DFT results

NiIrRu2 (space group No. 187) by DFT-PBEsol → second-order elastic constant C13 194.4 GPa, second-order elastic constant C33 561.2 GPa, second-order elastic constant C44 111.8 GPa, ν_H 0.299, longitudinal sound velocity v_l (polycrystalline) 5.986 km s⁻¹, aggregate shear-wave velocity V_S 3.203 km s⁻¹
RbN3 (space group No. 123), pressurized to 4 GPa by DFT (LDA) → volume per atom 15.8 Å³ per atom
zinc-blende ZnS (space group F-43m), +0.8% biaxial strain in the (001) plane by revPBE+D3(BJ) → hole conductivity effective mass (directional harmonic mean) 0.374 m₀ [experiment: unstrained ZnS (zincblende, F-43m): hole mass 0.59 m_e (300 K)]
KO3Br (space group R3m), +3.6% biaxial strain in the (0001) plane by DFT-r2SCAN → lattice constant a 6.170 Å, D_calc 3.215 g/cm3, mean nearest-neighbour distance 1.927 Å, shortest K–neighbor distance in the first coordination shell 2.941 Å, longest K–neighbour distance in the first coordination sphere 3.136 Å, relative change in the (0001) interplanar spacing -4.227 % [experiment: unstrained KO3Br (KO3Br type, R3m): a = 6.015, c = 8.142 Å; unstrained KO3Br (hexagonal, R3m): density 3.27 g/cm³ (298 K)]
rosiaite-type PbSb2O6, -1% (0001) biaxial strain by DFT-PBEsol → lowest optical-branch frequency at the BZ center (negative for an imaginary mode) 78.46 cm^-1, average κ_L at room temperature 5.477 W/(m·K), κ_L perpendicular to c at room temperature 6.906 W/(m·K), phonon thermal conductivity along the c-axis at room temperature 2.619 W/(m·K), average κ_L at room temperature (isotopically pure) 5.502 W/(m·K)
InScN2 (space group R3m) by optB86b-vdW → computed minimum direct band gap 1.389 eV
CdPd (space group No. 123) by DFT-PBEsol → volume per atom 16.6 Å³ per atom [experiment: volume 16.64 Å³/atom (diffraction)]
CsCl-type AlRu, +2.4% (001) biaxial strain by DFT-PBEsol (remark: without LO-TO splitting) → highest phonon wavenumber at q = 0 (without LO–TO splitting) 307 cm^-1